BeZnGe₂Sb₃P [P1] by HISS -> theoretical direct gap Eg,dir 1.252 eV
Ga4SnSb2Te [I-42m], at 8 GPa by r2SCAN+rVV10+SOC -> theoretical direct gap Eg,dir 0.743 eV
Ba₂Ca₂P₂O [I4/mmm] by HSE06 -> theoretical direct gap Eg,dir 1.141 eV
LuZnPO [R3̄m] by HSE06 -> theoretical direct gap Eg,dir 1.834 eV
rock salt SrO, (110) in-plane biaxial strain of -2.4% by PBEsol -> theoretical direct gap Eg,dir 3.109 eV [experimental value: SrO (Fm-3m): smallest direct gap 5.79 eV (at X, at an unstated temperature, by optical measurements, on a single crystal)]
K₃Ag₃As₂ [R3̄m] by DD-r2SCANH+SOC -> theoretical direct gap Eg,dir 1.961 eV
chalcopyrite AgAlS2 [I-42d], +2.4% biaxial strain in the (001) plane by EV93 -> theoretical direct gap Eg,dir 2.643 eV [experimental value: unstrained AgAlS2 (chalcopyrite, I-42d): band gap 3.13 eV]
NaH₂N [P4̄2₁m], (001) in-plane biaxial strain of -0.5% by rVV10 -> theoretical direct gap Eg,dir 2.363 eV
CsRbTeSe [P3m1] by WC -> theoretical direct gap Eg,dir 1.010 eV
NaSnAs [P6₃mc] by PBEsol+D3(BJ) (remark: doubtful: the gap is so narrow that the bands may be crossed or inverted) -> theoretical direct gap Eg,dir 0.454 eV [experimental value: smallest direct gap 0.76 eV (powder, diffuse reflectance)]
MgCN₂ [R3̄m], (112̄0) in-plane biaxial strain of +2% by EV93 -> theoretical direct gap Eg,dir 4.806 eV
In4GaBP6 [C222] by evGW0@r2SCAN -> theoretical direct gap Eg,dir 1.402 eV